Simulation summary

Compound; Symmetry; lab value; Theory; Calculated band gap Eg [eV]
BiB3O6; Pca21; BiB3O6 (C2): band gap = 4.55 eV (single crystal); DFT-HSE06; 5.44